| crystal | symmetry | system | method | remark | result | expt. |
|---|---|---|---|---|---|---|
| rubidium silver oxide RbAgO | I4/mmm | -0.5% isotropic strain within the (100) plane | GLLB-SC | - | computed min. direct gap 3.616 eV | - |
| ordered Hg₀.₅Zn₀.₅Ga₂S₄ | C2 | - | PBE | - | distance from sulfur to the closest atom in its first coordination shell 2.313 Å; longest center-to-vertex distance in the S coordination polyhedron 2.562 Å | - |
| TaV3O8 | Amm2 | - | MACE-MPA-0 (machine-learned potential) | - | G_VRH 38.03 GPa; modulus of elasticity (Hill average) 98.15 GPa; Hill-averaged Poisson ratio 0.290; longitudinal sound speed in the polycrystalline material 5.146 km/s; polycrystalline transverse sound velocity 2.797 km/s; ΘD (elastic) 393.6 K | - |
| Re2SSe3 | - | sheet | RPBE | - | DOS near EF (about ±0.2 eV) 0.238 states/eV per atom | - |
| GaP | F-43m | on the lattice of GaAs | PBE | - | Hill-averaged Poisson ratio 0.102; longitudinal sound speed in the polycrystalline material 5.214 km/s; polycrystalline transverse sound velocity 3.472 km/s; ΘD (elastic) 392.0 K | unstrained GaP (F-43m): Poisson's ratio = 0.31 (single crystal), longitudinal speed of sound = 6.32 km/s (298 K), transverse speed of sound = 3.75 km/s, Debye temperature = 446 K (300 K) |
| SbVC2 | - | sheet, +2.4% biaxial strain in its plane | HSE06 | doubtful | ionization potential 6.1 eV | - |
| Sn₅Ge₅Si₂ | Cm | - | PBEsol | - | DOS near EF (about ±0.4 eV) 0.112 states/eV per atom | - |
| NbVS5 | Pmn21 | - | PBEsol | doubtful | CBM effective mass 2.22 m₀ | - |
| ordered HgS₀.₅Te₀.₅ | R3m | - | Stillinger-Weber (force field) | - | G_VRH 16.15 GPa; modulus of elasticity (Hill average) 43.81 GPa; C11 70.65 GPa; C12 39.46 GPa; C13 38.98 GPa; C33 82.77 GPa | - |
| AlGa5Se6 | - | sheet, -1.5% biaxial strain in its plane | HSE06@PBE | - | computed band gap 3.1 eV | - |
| NbZrHfPb₃O₉ | P3m1 | using the Pb₃HfZrTiO₉ cell parameters | PBEsol | doubtful | DOS near EF (about ±0.4 eV) 0.262 states/eV per atom | - |
| indium aluminum oxide InAlO₃ | I4/mcm | - | PBE | - | mass density 6.139 g cm⁻³; mean distance to the closest neighbouring atom 1.957 Å; a 5.332 Å; unit-cell parameter c 7.222 Å; average distance from the In site to its 8 nearest neighbors 2.450 Å | - |
| polar orthorhombic zirconium(IV) oxide | - | uniaxial [001] strain of +1.6% | r²SCAN+rVV10 | doubtful | CBM effective mass 1.28 m₀ | - |
| Ga₃Sb₂As | Imm2 | - | PBE+D3(BJ) | - | volume per atom 27 Å³ per atom | - |
| LuRu₅ intermetallic | P6/mmm | - | PBE | doubtful | total magnetic moment per atom 0.3 μB per atom | - |
| ordered Ga₁.₅Al₀.₅O₃ | Cm | +3% isotropic strain within the (001) plane | HSE06@PBE | - | computed band gap 3.7 eV | Ga1.5Al0.5O3 (alloy, monoclinic beta, C2/m): band gap = 5.15 eV (film, XPS energy loss onset) |
| lead silicide PbSi₃ | R3m | using the SnSi₃ cell parameters | PBE | - | computed band gap 0.0 eV | - |
| α-trimagnesium dibismuthide | - | - | PBEsol | - | C44 13.82 GPa; Hill-averaged Poisson ratio 0.330; longitudinal sound speed in the polycrystalline material 3.210 km/s; polycrystalline transverse sound velocity 1.619 km/s; ΘD (elastic) 178.9 K | longitudinal speed of sound = 3.12 km/s (polycrystal, resonant ultrasound spectroscopy), transverse speed of sound = 1.522 km/s (polycrystal, resonant ultrasound spectroscopy), Debye temperature = 175 K (single crystal, calorimetric, T^3 term of low-temperature heat capacity) |
| tungsten vanadium oxide WVO₄ | Cmmm | -1% isotropic strain within the (001) plane | LDA | - | volume per atom 10 Å³ per atom | - |
| ordered Sc₀.₈₇₅Ga₀.₁₂₅N | R-3m | - | PET-OMat-S (machine-learned potential) | - | G_VRH 121.9 GPa; modulus of elasticity (Hill average) 303.3 GPa; C11 393.3 GPa; C12 114.2 GPa; C13 88.80 GPa; C33 407.4 GPa | - |
| lithium copper fluoride LiCuF₂ | P4/mmm | - | r²SCAN+D3(BJ) | - | computed band gap 0.0 eV | - |
| CuF₂ (copper difluoride) | - | nanosheet, in-plane εxx = εyy = -1.2% | PBE | - | computed band gap 0.8 eV | - |
| yttrium aluminum silicide Y₂AlSi₂ | Immm | +1.5% isotropic strain within the (001) plane | r²SCAN | - | DOS near EF (about ±0.2 eV) 0.454 states/eV per atom; E_strain 5.016 meV per atom; avg. in-plane stress (+ = tension) 2.578 GPa | - |
| Al₆CuAg₂NiCo₂ | Pmm2 | - | PBE | - | DOS near EF (about ±0.4 eV) 0.354 states/eV per atom; spin polarization around the Fermi energy -4.86 %; largest local magnetic moment (spin contribution) 0.532 μ_B | - |
| LaTaO₄ (lanthanum orthotantalate) | P-4m2 | - | MS2 | - | hole effective mass mh* harmonically averaged over directions 4.956 m₀ | - |
| BaLaFe2O5 | Pmma | - | PBE+U | - | formation energy per atom -2.6 eV atom⁻¹ | - |
| YAg₂ intermetallic | I4/mmm | using the ScAg₂ cell parameters | PBE | - | computed band gap 0.0 eV | - |
| LiInPb2O6 | Pmm2 | - | MACE-MPA-0 (machine-learned potential) | - | formation energy per atom -1.2 eV atom⁻¹ | - |
| NiAs-type molybdenum mononitride | - | - | PET-OMAD-S (machine-learned potential) | - | volume per atom 10 Å³ per atom | MoN (P63mc): volume = 10.01 Å³/atom (diffraction) |
| MoSSe | Cm | - | PBE+D3(BJ) | - | a 25.51 Å; b-axis length 3.212 Å; unit-cell parameter c 5.559 Å; mass density 6.182 g cm⁻³; mean distance to the closest neighbouring atom 2.441 Å; lattice angle β of the conventional cell 102.5 degrees | - |
| Zn₅HgSTe₅ | P3m1 | - | PET-MAD-S 1.6 (machine-learned potential) | - | bulk modulus B0 48 GPa | - |
| Pd₂In₃ intermetallic | P-3m1 | - | PBEsol | - | computed band gap 0.0 eV | - |